When RbCuVN2 (P-4m2) is calculated with r2SCAN meta-GGA, the density of states within about 0.2 eV of the Fermi energy is 0.263 states/eV per atom, the DOS spin polarization near EF is 97.16 % and the largest atomic spin magnetic moment is 1.096 μB. When rhombohedral SrAl2SnO6 (R3) is calculated with MACE-MPA-0 (machine-learned potential) (remark: without LO-TO splitting), the ω_max(Γ) is 703 cm-1. We ran DFT (PBEsol) on wurtzite BeS (P63mc) and found that its D_calc is 2.402 g/cm^3, its mean NN distance is 2.095 Å, its lattice parameter a is 3.413 Å, its lattice constant c is 5.627 Å and its mean Be-site bond distance (CN = 4) is 2.097 Å. When BeS (ZnS type, F-43m) is measured, the density is 2.36 g/cm³. We ran AM05 on monoclinic Hg3ZnCdSeTe4 (Cm) (+2.4% biaxial (010) strain at constant perpendicular cell length) and found that its E_strain is 11.36 meV atom⁻¹ and its average in-plane normal stress (+ tensile, − compressive) is 2.202 GPa. When a two-dimensional (2D) nanosheet of Zr3SSe5 (with the lattice vectors of Pt3SSe5) is calculated with HSE06 hybrid DFT, the calculated energy gap is 1.04 eV. When tetragonal Ca2TaSnO6 (P4/mmm) (under 2.5 GPa pressure) is calculated with DFT-LDA, the volume is 12.5 A^3/atom. We ran DFT (PBEsol) on TiCuPtAl (P4mm) and found that its heat of formation is -0.59 eV per atom. When Si2N2O (Cmc21) (+2% biaxial strain in the (100) plane) is calculated with MACE-MPA-0 (machine-learned potential), the volume is 12.6 A^3/atom. When unstrained Si2N2O (Cmc21) is measured, the volume is 11.70 Å³/atom (diffraction). When cubic AgPdAl2 (Fm-3m) (with the lattice vectors of LiPdAl2) is calculated with DFT (PBE), the density of states within about 0.2 eV of the Fermi energy is 0.199 states/eV per atom and the average vF is 12.70 10⁵ m/s. When monoclinic CuGaCl2Br2 (Cm) is calculated with DFT-LDA, the calculated min. direct gap is 0.606 eV. When Hf2Si4C3Ge3 (P3m1) is calculated with DFT-LDA, the density of states within about 0.4 eV of the Fermi energy is 0.286 states/eV per atom. We ran PET-OMat-S (machine-learned potential) on trigonal Al2MoO6 (P-31m) and found that its B0 is 227 GPa. We ran DFT (PBEsol) on CuGaSTe (R3m) (+2% uniaxial strain along [0001]) and found that its volume is 22.5 A^3/atom. When orthorhombic RbMn2F5 (Imma) is calculated with PBE+U, the lattice parameter a is 6.480 Å, the b-axis length is 7.771 Å and the lattice constant c is 11.24 Å. When tetragonal NaMgBi (P4/nmm) is calculated with r2SCAN meta-GGA, the D_calc is 4.909 g/cm^3, the mean NN distance is 3.057 Å, the lattice parameter a is 4.716 Å, the lattice constant c is 7.795 Å and the mean Na-site bond distance (CN = 9) is 3.514 Å. As measured, it has a = 4.712 Å (single crystal, 298 K, single-crystal X-ray diffraction). We ran DFT (PBEsol) on L10 NiPt (P4/mmm) and found that its Drude plasma energy ħω_p along the c axis is 6.812 eV, its ρ × λ (directional average) is 4.771 10⁻¹⁶ Ω m², its bulk resistivity × MFP, basal plane is 4.754 10⁻¹⁶ Ω m² and its ρ0 × λ (∥ c) is 4.805 10⁻¹⁶ Ω m². We ran DFT (PBEsol) on NiAs-type PtSb and found that its softest optical mode frequency at q = 0 (negative if unstable) is 53.80 cm-1. When orthorhombic InGaTlSb3 (Imm2) is calculated with PET-MAD-S 1.6 (machine-learned potential), the B0 is 43 GPa. We ran PBEsol+D3 on orthorhombic CdZn3S2Se2 (Cmm2) (+0.8% (100) biaxial strain) and found that its electron band mass is 0.13 m_0. When ScGaS3 (P3m1) is calculated with MACE-MPA-0+D3(BJ) (machine-learned potential), the volume is 21.0 A^3/atom. When cubic BaHF (F-43m) is calculated with DFT (PBE) (remark: doubtful), the hole effective mass (harmonic mean over directions) is 6.681 m_0. When hexagonal ordered Ge1.5Si1.5N4 (P-6) (-1% (0001) biaxial strain) is calculated with DFT (PBE), the calculated energy gap is 3.43 eV. When trigonal TaMo2CrN4 (P3m1) is calculated with MACE-MPA-0 (machine-learned potential), the softest optical mode frequency at q = 0 (negative if unstable) is 98.90 cm-1. When RbLiAu2 (P4/mmm) (at 8 GPa) is calculated with PBE+D3(BJ) (remark: doubtful), the average vF is 5.432 10⁵ m/s. When trigonal Zn6Se5Te (P3m1) is calculated with DFT-LDA, the volume is 22.5 A^3/atom. When KLuS2 (R-3m) (-1.5% biaxial strain in the (10-10) plane) is calculated with DFT (PBEsol), the softest optical mode frequency at q = 0 (negative if unstable) is 105.7 cm-1, the average electronic part of the relative permittivity is 5.226 and the orientationally averaged refractive index in the long-wavelength limit is 2.286. When trigonal In2CS (P3m1) (+1% (0001) biaxial strain) is calculated with MACE-MPA-0 (machine-learned potential), the volume is 21.3 A^3/atom. When MnCoPd3Fe3 (Pmm2) is calculated with PW91, the net magnetic moment μ is 1.88 μ_B/atom. When InSb-I is calculated with DFT-LDA, the volume is 33.8 A^3/atom. When it is measured, the volume is 33.85 Å³/atom (diffraction). When orthorhombic GaAlNP (Pmm2) (-1.5% uniaxial deformation along [100]) is calculated with PET-OMAD-S (machine-learned potential), the E_strain is 1.807 meV atom⁻¹ and the applied uniaxial stress (σ > 0 for tension) is -2.426 GPa. When tetragonal Mn2SiO4 (I-42m) is calculated with DFT-LDA (remark: not the ground state), the net magnetic moment μ is 1.43 μ_B/atom. We ran DFT-LDA on trigonal ZnCd2S2Se (P3m1) and found that its calculated min. direct gap is 1.183 eV.